Relaxed structures from a DFT study of interstitial Ru in PbSe (Fm-3m)

They can include metastable forms and reference structures, such as a clean host or a free molecule. Learned potentials proposed many of the starting structures, and made any amorphous part.

A periodic cell (Pb27RuSe27, charge +1, net moment 1 μB), relaxed in DD-RSH-CAM with forces of up to 0.12 eV/Å left:
55
Lattice="9.2109 0 -9.2109 0 9.2109 -9.2109 9.2109 9.2109 0" pbc="T T T"
Se 12.412 12.289 -15.389
Se 9.251 9.18 -15.322
Se 15.17 15.135 -15.138
Ru 13.48 13.895 -13.554
Se 15.4 12.378 -12.353
Se 9.36 6.157 -12.262
Pb 9.151 9.187 -12.338
Se 6.197 9.309 -12.258
Se 12.335 9.373 -12.258
Se 9.267 12.295 -12.244
Se 12.34 15.619 -12.2
Pb 6.276 6.222 -12.146
Pb 12.066 12.139 -12.111
Se 12.359 6.153 -9.266
Pb 6.103 9.2 -9.252
Pb 15.366 12.238 -9.259
Se 6.187 12.254 -9.267
Se 12.325 12.29 -9.259
Se 9.258 3.068 -9.19
Pb 9.165 6.119 -9.246
Se 3.124 9.219 -9.194
Se 9.263 9.198 -9.176
Pb 12.25 9.188 -9.229
Se 15.411 9.191 -9.178
Pb 9.161 12.25 -9.211
Se 9.268 15.336 -9.179
Pb 12.245 15.352 -9.223
Se 6.188 6.108 -9.108
Pb 12.067 6.208 -6.337
Se 6.215 2.932 -6.17
Pb 9.182 3.006 -6.203
Pb 15.299 9.137 -6.174
Pb 3.039 9.206 -6.205
Pb 9.143 9.173 -6.193
Pb 6.172 12.164 -6.226
Pb 12.26 12.282 -6.155
Pb 9.196 15.301 -6.167
Se 3.018 6.141 -6.118
Pb 6.086 6.064 -6.15
Se 9.141 6.104 -6.107
Se 6.178 9.072 -6.115
Se 12.322 9.223 -6.138
Se 9.313 12.25 -6.123
Pb 3.05 0.106 -3.145
Pb 6.109 3.098 -3.116
Se 3.15 3.231 -3.111
Pb 9.201 6.147 -3.094
Pb 3.075 6.178 -3.117
Pb 6.145 9.232 -3.118
Pb 9.183 12.286 -3.126
Se 6.216 6.215 -2.971
Se 9.269 9.232 -3.041
Pb 3.075 3.059 -0.021
Pb 6.134 6.119 -0.044
Pb 9.182 9.187 -0.047

A periodic cell (Pb27RuSe27, charge +1, net moment 3 μB), relaxed in DD-RSH-CAM:
55
Lattice="9.2109 0 -9.2109 0 9.2109 -9.2109 9.2109 9.2109 0" pbc="T T T"
Se 12.328 12.249 -15.36
Se 9.241 9.205 -15.313
Se 15.378 15.305 -15.312
Ru 13.717 13.838 -13.738
Pb 9.176 9.214 -12.324
Pb 15.338 9.236 -12.316
Se 6.176 9.264 -12.25
Se 15.394 12.319 -12.266
Pb 18.381 12.276 -12.313
Se 9.264 6.157 -12.243
Se 12.314 9.187 -12.243
Se 9.204 12.291 -12.249
Se 12.289 15.429 -12.221
Pb 6.311 6.314 -12.145
Pb 12.091 12.092 -12.136
Pb 15.33 12.267 -9.262
Se 9.249 3.08 -9.184
Pb 12.243 3.06 -9.223
Se 6.18 6.134 -9.167
Pb 9.185 6.123 -9.229
Se 12.317 6.151 -9.222
Se 3.11 9.222 -9.186
Pb 6.096 9.209 -9.242
Se 9.248 9.21 -9.179
Pb 12.244 9.2 -9.236
Se 15.386 9.207 -9.18
Se 6.172 12.277 -9.223
Pb 9.174 12.27 -9.234
Se 12.317 12.288 -9.176
Pb 12.253 15.35 -9.245
Se 9.247 15.353 -9.188
Pb 12.111 6.272 -6.326
Pb 6.239 12.129 -6.313
Pb 9.199 3.045 -6.18
Pb 3.033 9.202 -6.186
Pb 9.172 9.194 -6.175
Pb 15.322 9.178 -6.185
Pb 9.161 15.329 -6.178
Se 6.179 3.033 -6.129
Se 3.101 6.131 -6.106
Pb 6.087 6.095 -6.143
Se 9.212 6.135 -6.105
Se 6.179 9.152 -6.115
Se 12.316 9.225 -6.113
Se 9.259 12.271 -6.112
Pb 12.269 12.296 -6.146
Se 3.105 3.102 -3.06
Pb 6.083 3.108 -3.138
Pb 3.087 6.117 -3.134
Pb 9.211 6.15 -3.091
Pb 12.241 9.218 -3.107
Se 6.157 6.173 -3.041
Se 9.248 9.224 -3.034
Pb 6.135 6.14 -0.014
Pb 9.18 9.208 -0.037

A periodic cell (Pb27RuSe27, charge +3, net moment 3 μB), relaxed in DD-RSH-CAM:
55
Lattice="9.2109 0 -9.2109 0 9.2109 -9.2109 9.2109 9.2109 0" pbc="T T T"
Se 12.205 12.508 -15.432
Pb 18.36 15.37 -15.391
Se 9.207 9.226 -15.318
Se 15.215 15.194 -15.162
Ru 13.785 13.356 -13.78
Se 12.445 15.287 -12.386
Se 9.322 6.133 -12.268
Pb 9.181 9.168 -12.315
Se 12.329 9.179 -12.272
Se 9.273 12.297 -12.263
Pb 6.27 6.395 -12.153
Se 6.186 9.393 -12.236
Se 15.452 12.543 -12.174
Pb 12.06 11.987 -12.063
Se 12.333 6.125 -9.28
Se 12.313 12.292 -9.25
Pb 12.243 15.378 -9.292
Se 9.24 3.086 -9.192
Pb 9.183 6.15 -9.233
Pb 15.345 6.175 -9.206
Pb 12.24 9.142 -9.249
Se 3.109 9.231 -9.221
Pb 6.108 9.169 -9.233
Se 9.243 9.226 -9.181
Se 6.161 12.29 -9.175
Pb 9.198 12.273 -9.217
Se 9.249 15.342 -9.184
Pb 6.152 3.06 -9.14
Se 6.159 6.123 -9.105
Se 15.378 9.232 -9.149
Pb 6.354 12 -6.354
Pb 12.116 6.353 -6.31
Pb 9.121 3.052 -6.173
Pb 6.095 6.125 -6.152
Se 3.013 6.205 -6.18
Pb 9.163 9.141 -6.181
Pb 2.987 9.176 -6.23
Pb 15.289 9.156 -6.152
Pb 12.245 12.293 -6.18
Se 6.087 3.036 -6.065
Se 9.139 6.12 -6.095
Se 6.149 9.136 -6.091
Se 12.289 9.363 -6.142
Se 9.202 12.289 -6.116
Pb 0.066 3.075 -3.074
Se 3.156 3.096 -3.138
Pb 6.147 3.107 -3.067
Pb 3.067 6.142 -3.121
Pb 9.225 6.186 -3.074
Pb 6.158 9.205 -3.059
Pb 12.272 9.161 -3.137
Se 6.224 6.236 -2.976
Se 9.272 9.24 -3.048
Pb 3.048 3.06 -0.095
Pb 9.177 9.193 -0.034

A periodic cell (Pb27RuSe27, charge +1, atomic moments summing to 2.5 μB), relaxed in r2SCAN+rVV10:
55
Lattice="9.2109 0 -9.2109 0 9.2109 -9.2109 9.2109 9.2109 0" pbc="T T T"
Se 12.367 12.267 -15.353
Se 9.25 9.201 -15.314
Se 15.355 15.252 -15.286
Ru 13.643 13.834 -13.669
Pb 9.175 9.219 -12.33
Pb 15.335 9.24 -12.323
Se 6.179 9.277 -12.253
Se 9.192 12.306 -12.256
Se 15.38 12.336 -12.298
Pb 18.38 12.281 -12.32
Se 9.274 6.158 -12.245
Pb 6.295 6.309 -12.167
Se 12.327 9.18 -12.247
Se 12.291 15.457 -12.215
Pb 12.091 12.094 -12.127
Se 6.177 12.276 -9.251
Pb 15.33 12.262 -9.267
Se 9.248 3.078 -9.179
Pb 12.245 3.064 -9.234
Se 6.179 6.128 -9.165
Pb 9.184 6.125 -9.227
Se 12.33 6.149 -9.227
Se 3.114 9.219 -9.178
Pb 6.093 9.21 -9.246
Se 9.253 9.211 -9.175
Pb 12.242 9.197 -9.24
Se 15.394 9.204 -9.184
Pb 9.172 12.269 -9.239
Se 12.329 12.294 -9.164
Pb 12.25 15.346 -9.237
Se 9.25 15.351 -9.185
Pb 12.135 6.261 -6.308
Pb 6.231 12.147 -6.308
Pb 9.192 3.038 -6.184
Pb 6.092 6.093 -6.152
Pb 3.028 9.203 -6.185
Pb 9.167 9.188 -6.183
Pb 15.324 9.168 -6.196
Pb 9.159 15.33 -6.182
Se 6.2 3.003 -6.145
Pb 3.055 3.085 -6.14
Se 3.086 6.145 -6.105
Se 9.207 6.126 -6.098
Se 6.179 9.131 -6.113
Se 12.327 9.232 -6.11
Se 9.29 12.27 -6.113
Se 3.094 3.098 -3.054
Pb 6.077 3.116 -3.141
Pb 3.088 6.11 -3.13
Pb 9.206 6.15 -3.092
Pb 12.235 9.237 -3.112
Se 6.165 6.19 -3.028
Se 9.246 9.224 -3.036
Pb 6.139 6.143 -0.018
Pb 9.178 9.207 -0.042

A periodic cell (Pb27RuSe27, charge +1, atomic moments summing to 2.5 μB), relaxed in r2SCAN+rVV10:
55
Lattice="9.2109 0 -9.2109 0 9.2109 -9.2109 9.2109 9.2109 0" pbc="T T T"
Se 9.24 9.206 -15.32
Se 12.335 12.271 -15.339
Se 15.362 15.299 -15.303
Ru 13.729 13.845 -13.727
Se 9.267 6.152 -12.251
Pb 9.181 9.212 -12.319
Pb 15.326 9.237 -12.315
Se 15.375 12.32 -12.274
Pb 18.376 12.284 -12.32
Se 12.314 9.196 -12.249
Se 6.181 9.258 -12.249
Pb 12.108 12.112 -12.152
Se 9.212 12.29 -12.25
Se 12.298 15.412 -12.239
Pb 6.301 6.303 -12.142
Pb 15.319 12.268 -9.26
Pb 12.253 15.344 -9.251
Se 9.24 3.078 -9.179
Pb 12.249 3.069 -9.227
Se 6.176 6.134 -9.158
Pb 9.192 6.137 -9.231
Se 12.321 6.148 -9.218
Se 3.104 9.218 -9.182
Pb 6.102 9.209 -9.244
Se 9.247 9.219 -9.176
Pb 12.241 9.195 -9.242
Se 15.391 9.209 -9.179
Se 6.178 12.278 -9.23
Pb 9.178 12.266 -9.239
Se 12.315 12.285 -9.18
Se 9.241 15.351 -9.183
Pb 12.126 6.255 -6.309
Pb 6.234 12.132 -6.305
Pb 9.193 3.047 -6.173
Pb 3.034 9.21 -6.175
Pb 9.173 9.194 -6.182
Pb 15.316 9.183 -6.178
Pb 9.164 15.334 -6.17
Se 6.177 3.036 -6.129
Se 3.102 6.134 -6.111
Pb 6.093 6.096 -6.14
Se 9.206 6.133 -6.108
Se 6.175 9.147 -6.115
Se 12.314 9.219 -6.119
Se 9.268 12.274 -6.117
Pb 12.272 12.289 -6.145
Se 3.101 3.093 -3.063
Pb 6.082 3.106 -3.143
Pb 3.087 6.117 -3.123
Pb 9.21 6.143 -3.089
Pb 12.252 9.215 -3.115
Se 6.158 6.169 -3.049
Se 9.242 9.222 -3.035
Pb 6.128 6.143 -0.018
Pb 9.178 9.205 -0.035
